Compound, Space group, Case, Method, Remark, Result, lab value
TaVN2, "P-6, #174", uniaxial strain ε = +0.75% along [1-100], DFT-r2SCAN, -, volume per atom 10.4 Å3/atom, -
ScInN2, "Pm, #6", "ε = +3% along [100], all other strain components zero", AM05, -, theoretical minimum direct band gap 1.408 eV, -
InSbSeTe2, P21/m, on the lattice of BiSbSeTe2, PBE+D3(BJ), -, average nearest-neighbor distance 2.873 Å; average distance from the In site to its 6 nearest neighbors 2.922 Å, -
Ba2SrTi3O9, "P4mm, #99", +3% (100) biaxial strain, DFT-PBEsol, -, strain energy 14.90 meV per atom; half-trace of the in-plane stress tensor (compression negative) 5.957 GPa, -
PbCd4Se5, "C2/m, #12", -, DFT-r2SCAN, -, theoretical band gap 0.51 eV, -
CuAlO2 (copper aluminum oxide), "I4mm, #107", under an applied pressure of 8 GPa, r2SCAN+D3(BJ), -, a 3.675 Å; c 6.577 Å; calculated density 4.581 g cm⁻³; average nearest-neighbor distance 1.881 Å; average distance from the Al site to its 4 nearest neighbors 1.850 Å, "CuAlO2 (delafossite, R-3m) at ambient pressure: density 5.06 g/cm³"
W3Mo5N8, P-3m1, -, PET-OMAD-S (machine-learned potential), -, Voigt–Reuss–Hill shear modulus 206.0 GPa; E_Hill 517.9 GPa; ν_VRH 0.257; polycrystalline longitudinal sound velocity 7.234 km s⁻¹; polycrystalline transverse sound velocity 4.136 km s⁻¹; elastic Debye temperature θD 638.2 K, -
CdCo2O3, "C2/m, #12", +1% (001) biaxial strain, DFT-PBE, -, theoretical band gap 0.00 eV, -
Mn2FeNi, "P2/m, #10", -1.6% (001) biaxial strain, DFT-PBE, doubtful, density of states within about 0.2 eV of the Fermi energy 1.016 states/eV per atom; mean Fermi velocity ⟨vF⟩ 2.706 10⁵ m/s; degree of spin polarisation around EF 23.49 %; maximum spin magnetic moment on a single atom 1.997 Bohr magnetons; strain energy 7.744 meV per atom; half-trace of the in-plane stress tensor (compression negative) -7.067 GPa, -
K2Ag2SeTe, "P4mm, #99", -, PBE+D3, -, incompressibility 25 GPa, -
α-tin, "Fd-3m, #227", -, MACE-MPA-0 (machine-learned potential), -, volume per atom 35.8 Å3/atom, volume 34.19 Å³/atom (diffraction)
RuCoAl2, "P4/mmm, #123", +4.5% [110]/[001] shear strain, DFT-r2SCAN, -, average nearest-neighbor distance 2.452 Å; minimum distance from Co to its nearest neighbors 2.436 Å; first-shell Co bond distance (max.) 2.558 Å, -
B20 cobalt monogermanide, -, -, PET-OMAD-S (machine-learned potential), -, volume per atom 11.9 Å3/atom, -
Chevrel-phase Mo6InSe8, "R-3, #148", +1% (0001) biaxial strain, DFT-PBE, -, theoretical band gap 0.00 eV, "unstrained Mo6InSe8 (Mo6PbS8 type, R-3): band gap 0 eV (a metal, no gap)"
hexagonal diamond Si, P63/mmc, -, DFT-PBEsol, -, wavenumber of the lowest-lying optical phonon at the Brillouin zone centre (negative if imaginary) 93.88 cm-1, -
VAsBr, "Cmmm, #65", under an applied pressure of 1 GPa, DFT-r2SCAN, -, density of states within about 0.4 eV of the Fermi energy 0.478 states/eV per atom; degree of spin polarisation around EF 10.26 %; maximum spin magnetic moment on a single atom 1.928 Bohr magnetons, -
VNbC2, P-6m2, at 10 GPa, DFT (LDA), -, density of states within about 0.2 eV of the Fermi energy 0.895 states/eV per atom; mean Fermi velocity ⟨vF⟩ 2.803 10⁵ m/s; maximum spin magnetic moment on a single atom 0.001 Bohr magnetons, -
BAs (boron arsenide), "P-6m2, #187", -, GFN1-xTB (tight binding), -, incompressibility 74 GPa, "BAs (cubic, F-43m): bulk modulus 148 GPa"
AlBP2, "P3m1, #156", -, DFT-r2SCAN, -, density of states within about 0.2 eV of the Fermi energy 0.274 states/eV per atom, -
LaYCr2O6, "R3, #146", under an applied pressure of 5 GPa, DFT-PBE, -, direction-averaged hole mass mh (harmonic mean) 5.264 m0; maximum spin magnetic moment on a single atom 2.208 Bohr magnetons, -
CdZnTe2, R-3m, -, DFT-PBE, -, calculated density 6.824 g cm⁻³; average nearest-neighbor distance 2.941 Å; a 4.189 Å; c 20.80 Å; average distance from the Te site to its 6 nearest neighbors 2.977 Å, -
Sr3Ni2O5, "Immm, #71", -, PET-OMat-S (machine-learned potential), -, volume per atom 14.2 Å3/atom, -
Ta3VO10, "Pm, #6", uniaxial strain ε = +1% along [100], GLLB-SC, -, theoretical minimum direct band gap 2.987 eV, -
AuCu4Al5, "Cm, #8", -, PET-OMat-S (machine-learned potential), -, E_form -0.23 eV atom⁻¹, -